Compound & Symmetry & System & Theory & Remark & Result & expt. \\
\hline
zinc-blende mercuric selenide & No. 216 & - & r2SCANh & - & C$_{33}$ 62.5 GPa; C$_{44}$ 22.2 GPa; C$_{66}$ 22.2 GPa & C44 = 22 GPa (single crystal, 298 K) \\
A15 Mo$_3$Al & No. 223 & - & r2SCAN+D3 & - & E$_f$ -0.3 eV atom⁻¹ & - \\
NdB4 & P4/mbm & - & LAK & - & E$_f$ -0.6 eV atom⁻¹ & formation enthalpy = -266 kJ/mol (give or take 0.016, at 298 K) \\
LaIn$_3$ & No. 221 & - & r2SCAN & - & mean atomic volume 27 Å^3/atom & - \\
uranium monoxide & No. 225 & - & AM05 & - & net magnetization 0.9 μB/atom & - \\
alpha-BiB3O6 & C2 & on the r2SCAN structure & HSE06 & on the structure from r²SCAN & high-frequency dielectric constant 3.20 & electronic permittivity = 2.9 (monoclinic, single crystal, along b, 300 K, polarized IR reflectivity) \\
DyCuGe & P63mc & - & vdW-DF2 & - & lattice parameter a 4.361 Å; c lattice constant 7.508 Å & a = 4.231, c = 7.179 Å (polycrystal, 300 K, powder XRD) \\
pyrite-type manganese ditelluride & - & - & r2SCAN+D4 & - & E$_f$ -0.4 eV atom⁻¹ & formation enthalpy = -125.6 kJ/mol \\